DFT (PBEsol) predicts that InZnCsBr6 (space group P312) has an elastic Debye temperature of 123.0 K.

DFT (PBEsol) predicts that PtRu (space group P4/nmm) has a lowest optical phonon at the zone centre (negative if imaginary) of 94.89 cm⁻¹.

MACE-MPA-0 (machine-learned potential) gives ZnNbSc2 (space group P4/mmm) a formation energy of -0.10 eV per atom.

DFT (PBEsol) gives AuBa2O2I (space group R-3m) a long-wavelength refractive index (mean over directions) of 2.049 and a birefringence (extraordinary less ordinary index) of 0.044.

r2SCAN+rVV10 gives Zn2Pb3Se5 (space group R3m) a lowest optical phonon at the zone centre (negative if imaginary) of 20.60 cm⁻¹.

hybrid DFT (HSE06) predicts that In4CuAu (space group I422) has a computed band gap of 0.00 eV.

hybrid DFT (HSE06) predicts that GaFeMn2 (space group F-43m) (ε_biax = -1% in the (001) plane) (remark: doubtful) has a volume of 15.3 Å³ per atom.

hybrid DFT (HSE06) predicts that MnSn2 (manganese distannide) (space group I4/mcm) has a formation energy of 0.03 eV per atom. As measured, it has a formation enthalpy of -27.4 kJ/mol (tetragonal, 298 K).

DFT (PBEsol) predicts that ordered CsSr0.5Ca0.5Cl3 (space group Fm-3m) has a volume of 32.9 Å³ per atom.

HSE06+D3 gives SnTiZrSe6 (space group P3m1) a computed band gap of 0.71 eV.

DFT (PBEsol) predicts that ordered CuAlSe0.5S0.5Te (space group C2) has a formation energy of -0.46 eV per atom.

DFT (PBEsol) gives CaTlO6Br (space group P312) a formation energy of -0.70 eV per atom.

MACE-MPA-0 (machine-learned potential) predicts that Cu5Au3 (space group Cmmm) (ε_biax = +2.4% in the (001) plane) has a volume of 14.6 Å³ per atom.

DFT (r2SCAN) gives Ni2Y2Te (space group P-6m2) ((0001) plane strained biaxially by +2%, remaining dimensions unchanged) a mean distance to the nearest neighbour of 2.778 Å, a shortest distance from Te to its first shell of neighbours of 3.218 Å and a longest distance from Te to its first shell of neighbours of 3.218 Å.

DFT (r2SCAN) predicts that YAl2N3 (space group Imm2) has a static dielectric constant of 11.0.

DFT (PBEsol) predicts that NaTlAg2Te2 (space group P-3m1) has a bulk modulus of 33 GPa.

DFT (PBEsol) predicts that TiRuRhAl (space group Imm2) has a density of states within about 0.4 eV of the Fermi level of 0.151 states/eV per atom.

DFT (PBEsol) gives Si5C (space group P-6m2) (-1% strain applied along the [1-100] axis) a lowest optical phonon at the zone centre (negative if imaginary) of 63.91 cm⁻¹.

optB88-vdW predicts that TaAs (tantalum arsenide) (space group Immm) has a volume of 18.1 Å³ per atom.

DFT (PBEsol) gives RbNa2H3 (space group Immm) a static dielectric constant of 9.3.

DFT (LDA) gives AgYSr2Te4 (space group P2/m) (remark: doubtful: it includes the strain energy of another functional's geometry) a formation energy of -1.22 eV per atom.

DFT (r2SCAN) predicts that L10 IrMn (space group P4/mmm) has a volume of 13.7 Å³ per atom. Measurements on IrMn (P4/mmm) find a volume of 13.53 Å³/atom (diffraction).

r2SCAN+D3(BJ) predicts that alpha-quartz GeO2 (space group P3121) (+3% biaxial strain in the (0001) plane, other dimensions held) has a computed smallest direct gap of 4.236 eV. In experiments on unstrained GeO2 (hexagonal, quartz type, P3121), the band gap is 6.6 eV.

PET-OMAD-S (machine-learned potential) predicts that HgPd2Zr (space group Fmmm) has a volume of 17.0 Å³ per atom.